Computed values

| Formula | Symmetry | System | measured | Theory | Result |
|---|---|---|---|---|---|
| Ni2AuGa | P4/mmm | +2.4% biaxial strain in the (001) plane | - | DFT-HSE06 | lowest zone-centre optic mode frequency (negative when imaginary) 91.20 1/cm |
| Cd₄STe₃ | R3m | - | - | DFT-r2SCAN | lowest zone-centre optic mode frequency (negative when imaginary) 23.87 1/cm; lattice thermal conductivity at room temperature, averaged over x, y and z 3.492 W/(m K); phonon thermal conductivity κ_ph in the plane normal to c at room temperature 3.645 W/(m K); isotropic average of the lattice thermal conductivity tensor at room temperature in the absence of isotopic disorder 3.529 W/(m K) |
| AgF2H | P63/mmc | - | - | PET-MAD-S 1.6 (machine-learned potential) | lowest zone-centre optic mode frequency (negative when imaginary) 16.00 1/cm |
| BaMg2P2O8 | P-3 | - | - | DFT-r2SCAN | lowest zone-centre optic mode frequency (negative when imaginary) 68.81 1/cm; mean clamped-ion dielectric constant 2.369; static refractive index n(0) averaged over directions 1.539; double refraction (n_e − n_o) 0.003 |
| In₅PSb₄ | R3m | - | - | DFT-r2SCAN | lowest zone-centre optic mode frequency (negative when imaginary) 26.91 1/cm; lattice thermal conductivity at room temperature, averaged over x, y and z 9.872 W/(m K); phonon thermal conductivity κ_ph in the plane normal to c at room temperature 10.56 W/(m K); isotropic average of the lattice thermal conductivity tensor at room temperature in the absence of isotopic disorder 9.920 W/(m K) |
| Ga₃NPSb | P3m1 | P = 8 GPa | - | DFT-PBEsol | lowest zone-centre optic mode frequency (negative when imaginary) 28.80 1/cm |
| CoNi₃Cu₂ | P2/m | - | - | DFT-PBEsol | lowest zone-centre optic mode frequency (negative when imaginary) 119.3 1/cm |
| Sr₂Rh₃Zn | R-3m | - | - | DFT-PBEsol | lowest zone-centre optic mode frequency (negative when imaginary) 78.56 1/cm; phonon-limited in-plane resistivity ρ_ab at room temperature 44.54 μΩ·cm; e-ph resistivity at room temperature (I ∥ c) 105.0 μΩ·cm; electron-phonon mass enhancement parameter λ 0.490; electronic mean free path ℓ at room temperature 4.814 nm |
| In₂AlN₂As | P3m1 | - | - | PET-OMat-S (machine-learned potential) | lowest zone-centre optic mode frequency (negative when imaginary) 25.01 1/cm |
| Pd₆CuAu₂Zn₃ | Cmmm | - | - | DFT-r2SCAN | lowest zone-centre optic mode frequency (negative when imaginary) 70.57 1/cm |
| Zr₂Si (dizirconium silicide) | I4/mcm | ε_biax = +1.6% in the (001) plane, all other strains zero | - | PET-OMat-S (machine-learned potential) | lowest zone-centre optic mode frequency (negative when imaginary) 134.8 1/cm |
| Hf₄GaAlN₂ | P-6m2 | - | - | PET-MAD-S 1.6 (machine-learned potential) | lowest zone-centre optic mode frequency (negative when imaginary) 58.90 1/cm |
| Ga₂TeSe | P-6m2 | -2.4% uniaxial deformation along [11-20] | - | HSE06+D3 | lowest zone-centre optic mode frequency (negative when imaginary) 18.18 1/cm |
| Pd₄Au | Immm | - | - | EAM (force field) | lowest zone-centre optic mode frequency (negative when imaginary) 59.18 1/cm |
| 4H-zinc sulfide | P6₃mc | (0001)-plane biaxial strain: +1.2% | unstrained ZnS (F-43m): thermal conductivity 27 W/(m K) (300 K); unstrained ZnS (wurtzite, P63mc): thermal conductivity 27 W/(m K) (in the basal plane); unstrained ZnS (zincblende, F-43m): thermal conductivity 26.4 W/(m K) (273 K, mineral) | DFT-PBEsol | lowest zone-centre optic mode frequency (negative when imaginary) 53.79 1/cm; lattice thermal conductivity at room temperature, averaged over x, y and z 30.53 W/(m K); phonon thermal conductivity κ_ph in the plane normal to c at room temperature 31.26 W/(m K); c-axis phonon thermal conductivity κ_ph at room temperature 29.07 W/(m K); isotropic average of the lattice thermal conductivity tensor at room temperature in the absence of isotopic disorder 33.76 W/(m K) |
| Ba2WO5 | Pnma | +3.6% uniaxial strain along [100], other dimensions held | - | DFT-r2SCAN | lowest zone-centre optic mode frequency (negative when imaginary) -75.22 1/cm; mean clamped-ion dielectric constant 4.112; static refractive index n(0) averaged over directions 2.028 |
| Rb₃AgI₂ | Immm | - | - | DFT (LDA) | lowest zone-centre optic mode frequency (negative when imaginary) 31.27 1/cm |
| RuN2 | Pnnm | at 6 GPa | - | PET-OMAD-S (machine-learned potential) | lowest zone-centre optic mode frequency (negative when imaginary) 174.2 1/cm |
| Nb₂Cu₃ | Immm | - | - | DFT-r2SCAN | lowest zone-centre optic mode frequency (negative when imaginary) 62.97 1/cm |
| GaAl₃P₃Sb | Cm | - | - | GFN1-xTB (tight binding) | lowest zone-centre optic mode frequency (negative when imaginary) 34.72 1/cm |
| Li₂SnO₃ (lithium stannate) | Cmmm | - | - | DFT-HSE06 | lowest zone-centre optic mode frequency (negative when imaginary) 243.1 1/cm |
| Mg₂Pb₃S₃Se₂ | R-3m | - | - | PET-MAD-S 1.6 (machine-learned potential) | lowest zone-centre optic mode frequency (negative when imaginary) 33.97 1/cm |
| AlB₂N₃ | I-4m2 | - | - | DFT-r2SCAN | lowest zone-centre optic mode frequency (negative when imaginary) 347.3 1/cm; lattice thermal conductivity at room temperature, averaged over x, y and z 180.5 W/(m K); phonon thermal conductivity κ_ph in the plane normal to c at room temperature 208.8 W/(m K); isotropic average of the lattice thermal conductivity tensor at room temperature in the absence of isotopic disorder 194.1 W/(m K) |
| SnSiC | P-3m1 | keeping the GeSiC lattice | - | DFT-PBEsol | lowest zone-centre optic mode frequency (negative when imaginary) -39.85 1/cm |
| Au₂InSn | R3m | - | - | DFT-PBEsol | lowest zone-centre optic mode frequency (negative when imaginary) 65.17 1/cm |
| VPd | Pmma | +1.5% uniaxial deformation along [100] | - | DFT-PBEsol | lowest zone-centre optic mode frequency (negative when imaginary) 74.22 1/cm |
| ZrAuCuIn | F-43m | - | - | PET-MAD-S 1.6 (machine-learned potential) | lowest zone-centre optic mode frequency (negative when imaginary) 105.1 1/cm |
| SrCa₅O₆ | C2/m | ε_biax = -1.5% in the (001) plane, all other strains zero | - | DFT-PBEsol | lowest zone-centre optic mode frequency (negative when imaginary) 158.3 1/cm; mean clamped-ion dielectric constant 3.882; static refractive index n(0) averaged over directions 1.970 |
| In3AlP4 | R3m | - | - | DFT-r2SCAN | lowest zone-centre optic mode frequency (negative when imaginary) 47.30 1/cm; lattice thermal conductivity at room temperature, averaged over x, y and z 31.26 W/(m K); phonon thermal conductivity κ_ph in the plane normal to c at room temperature 35.41 W/(m K); isotropic average of the lattice thermal conductivity tensor at room temperature in the absence of isotopic disorder 31.41 W/(m K) |
| kesterite-type CZTS | - | - | thermal conductivity 4.72 W/(m K) (300 K), thermal conductivity 5.1 W/(m K) (single crystal, 295 K, 3-omega method) | DFT-r2SCAN | lowest zone-centre optic mode frequency (negative when imaginary) 77.15 1/cm; lattice thermal conductivity at room temperature, averaged over x, y and z 9.550 W/(m K); phonon thermal conductivity κ_ph in the plane normal to c at room temperature 9.436 W/(m K); c-axis phonon thermal conductivity κ_ph at room temperature 9.778 W/(m K); isotropic average of the lattice thermal conductivity tensor at room temperature in the absence of isotopic disorder 9.658 W/(m K) |
| Sn₃GeO₈ | P-4m2 | P = 2.5 GPa | - | PET-MAD-S 1.6+D3(BJ) (machine-learned potential) | lowest zone-centre optic mode frequency (negative when imaginary) 39.88 1/cm |
| Ag₃BiSe₄ | C2/m | - | - | PET-OMAD-S (machine-learned potential) | lowest zone-centre optic mode frequency (negative when imaginary) 28.62 1/cm |